formula & symmetry & case & measured & functional & result \\
\hline
Li5SbO5 & C2/m, monoclinic & - & a = 9.724, b = 3.984, c = 5.792 Å (powder neutron diffraction, on the paper's own axes) & DFT-PBEsol & lattice constant a 9.676 Å; lattice constant b 4.029 Å; lattice constant c 5.805 Å \\
MoWO5 & Pm, monoclinic & - & - & DFT-PBEsol & lattice constant a 3.734 Å; lattice constant b 3.785 Å; lattice constant c 6.739 Å; density 6.526 g/cm³; mean distance to the nearest neighbour 1.897 Å; mean distance from Mo to its 6 nearest neighbours 1.965 Å \\
W3MoTe8 & Pm & Sb substituting for Te (site 8 of 8), 1 in 16 & - & PBE+D3(BJ) & lattice constant a 6.319 Å; lattice constant b 3.488 Å; lattice constant c 13.31 Å; mean distance from the doped site to its 3 nearest neighbours 2.801 Å; change in volume per atom -1.101 % \\
matlockite-type BaFI & P4/nmm, tetragonal & - & a = 4.654, c = 7.962 Å (PbFCl type, single crystal, X-ray diffraction); BaFI (P4/nmm): density 5.45 g/cm³ (Eu-doped) & DFT-PBEsol & lattice constant a 4.613 Å; lattice constant c 7.898 Å; density 5.598 g/cm³; mean distance to the nearest neighbour 2.969 Å; shortest distance between two atoms 2.675 Å \\
HfPdSi & Pnma, orthorhombic & - & a = 6.57, b = 3.874, c = 7.565 Å (diffraction, on the paper's own axes) & DFT-PBEsol & lattice constant a 6.519 Å; lattice constant b 3.853 Å; lattice constant c 7.517 Å; density 11.01 g/cm³; mean distance to the nearest neighbour 2.548 Å; shortest distance between two atoms 2.465 Å \\
2H-WS2 & P63/mmc & - & a = 3.164, c = 12.35 Å (hexagonal P63/mmc), density 7.5 g/cm³ (C7) & r2SCAN+D3(BJ) & lattice constant a 3.169 Å; lattice constant c 12.40 Å; density 7.640 g/cm³; mean distance to the nearest neighbour 2.405 Å; mean spacing of the layers 6.198 Å \\
GaS & - & Se substituting for S in a sheet, 1 in 18 & - & DFT-PBEsol & lattice constant a 3.604 Å; height between the outermost atoms 4.803 Å; mean distance from the doped site to its 3 nearest neighbours 2.452 Å; change in area per atom 0.510 % \\
Pt3SSe5 & P3m1 & P substituting for S, 1 in 4 & - & PBE+D3(BJ) & lattice constant a 3.739 Å; lattice constant c 14.31 Å; mean distance from the doped site to its 3 nearest neighbours 2.436 Å; change in volume per atom -0.330 % \\
TiMoN2 & P-3m1, trigonal & N-site C, 1 in 18 & - & DFT-PBEsol & lattice constant a 2.840 Å; lattice constant c 5.529 Å; mean distance from the doped site to its 6 nearest neighbours 2.145 Å; change in volume per atom 0.449 % \\
TiNbCN & R3m & - & - & DFT (r2SCAN) & lattice constant a 3.081 Å; lattice constant c 15.22 Å \\
Mg3ZnO4 & P21/m & P substituting for O (next to 3 Mg and 3 Zn), 1 in 16 & - & DFT-PBE & lattice constant a 5.266 Å; lattice constant b 3.078 Å; lattice constant c 10.36 Å; mean distance from the doped site to its 6 nearest neighbours 2.359 Å; change in volume per atom 6.045 % \\
AlSc2InN4 & I4/mmm & S substituting for N (next to 1 Al, 1 In and 4 Sc), 1 in 16 & - & DFT-PBEsol & lattice constant a 4.482 Å; lattice constant c 8.978 Å; mean distance from the doped site to its 6 nearest neighbours 2.406 Å; change in volume per atom 3.694 % \\